Simulation summary

r²SCAN+U run on Tl₂VCl₅ in P4/mmm, No. 123 finished: magnetic moment per atom = 0.0 μB/atom
DFT (PBE) run on Ag3SrNb3O10 in Fmm2 finished: mean atomic volume = 14 Å^3/atom
HSE06 hybrid DFT run on RbReO4 in I41/a finished: calculated lowest direct bandgap = 5.80 eV
r²SCAN+U run on NaCa₂Fe₂O₅ in P1, No. 1 finished: calculated lowest direct bandgap = 1.71 eV
r²SCAN+U run on Co3OF4 in Imm2 finished: E_form = -2.0 eV/atom
optB86b-vdW run on YTiO3 in P63/mmc finished: ρ_calc = 4.85 g/cm3
r2SCAN meta-GGA run on Mo₅As₄ in I4/m, No. 87 finished: ρ_calc = 8.49 g/cm3, formation energy with respect to competing phases = -74 meV per atom, E_coh per atom = 4.72 eV/atom, Fermi-level density of states = 0.41 per eV per atom
a study of an altermagnet's splitting in HSE06 (with r²SCAN's k-mesh correction) run on CoCrO(PO₄) in C2/c, No. 15 (remark: from a coarse k-mesh) finished: HSE06-calculated average altermagnetic (AM) splitting of opposite-spin bands = 0.097 eV
r²SCANh run on PtGeSe in Pca2₁, No. 29 finished: calculated lowest direct bandgap = 1.61 eV, ρ_calc = 10.44 g/cm3 [measured: density = 10.52 g/cm³ (orthorhombic, X-ray density)]
HSEsol run on Lu₂O₂IBr in P2₁/m, No. 11 finished: calculated lowest direct bandgap = 4.43 eV, calculated band gap with SOC = 4.33 eV, ρ_calc = 6.56 g/cm3, formation energy with respect to competing phases = 46 meV per atom
r2SCAN meta-GGA run on HfCuGe in P-62m, No. 189 finished: ρ_calc = 11.01 g/cm3, formation energy with respect to competing phases = 89 meV per atom, E_coh per atom = 5.17 eV/atom, Fermi-level density of states = 0.60 per eV per atom
r2SCAN meta-GGA run on ZrReB in Pmma, No. 51 finished: ρ_calc = 11.61 g/cm3, formation energy with respect to competing phases = 231 meV per atom, E_coh per atom = 6.98 eV/atom, Fermi-level density of states = 0.55 per eV per atom
DFT (PBE) run on Zr5Sn3 in P63/mcm finished: E_form = -0.6 eV/atom [measured: formation enthalpy = -570 kJ/mol]
G0W0 from r²SCAN run on strontium nitride hydride in R-3m, No. 166 finished: minimum direct G0W0 band gap (r2SCAN starting point) = 2.98 eV, ΔE_g (direct minus fundamental, G0W0 from r²SCAN) = 0.00 eV
r²SCAN+U run on Cs₃CoFeO₅ in Ama2, No. 40 finished: calculated lowest direct bandgap = 1.65 eV
r2SCAN meta-GGA run on RbCuS in P6₃/mmc, No. 194 finished: calculated bandgap energy = 0.7 eV